formula, symmetry, functional, remark, result, experiment
cubic lanthanum dihydride, -, HSEsol, -, formation energy -0.78 eV per atom, formation enthalpy -49.7 kcal/mol (dissociation pressure)
SnP₂S₆, No. 146, "r2SCAN, corrected for spin-orbit coupling", -, formation energy -0.36 eV per atom, -
titanite-type CaSi₂O₅, No. 15, HSE06, -, theoretical least direct gap 7.18 eV, -
green phase BaTm₂CuO₅, -, HSE06+D3, in its own antiferromagnetic order; 4f moments left out, net magnetic moment 0.00 μB per atom, -
copper zinc silicon sulfide, No. 31, MS2, -, lattice constant a 7.295 Å; lattice constant b 6.404 Å; lattice constant c 6.115 Å, "a = 7.437, b = 6.4, c = 6.139 Å (296 K, diffraction, on the paper's own axes)"
lacunar spinel GaV₄Se₈, No. 216, PBE+U, -, theoretical least direct gap 0.34 eV, "band gap 0.17 eV (cubic lacunar spinel, single crystal, 300 K, infrared reflectivity)"
C11b tungsten disilicide, -, r2SCAN, -, isotropic shear modulus 208 GPa; isotropic Young's modulus 482 GPa; isotropic Poisson's ratio 0.158; elastic constant C11 452 GPa; elastic constant C12 120 GPa; elastic constant C13 98.8 GPa, "shear modulus 204 GPa, Young's modulus 468 GPa, Poisson's ratio 0.14, C11 442.8 GPa, C12 121.7 GPa, C13 81 GPa"
YCu₂, No. 74, BEEF-vdW, -, elastic constant C33 114 GPa; elastic constant C44 18.5 GPa; elastic constant C66 16.5 GPa, -